Computed values

matlockite PbFCl | CHGNet 0.3.0 (machine-learned potential) | volume 21.0 Å³ per atom; vs experiment: volume 20.32 Å³/atom (diffraction)
HfZrN2 in Cm | DFT-PBE | volume 11.9 Å³ per atom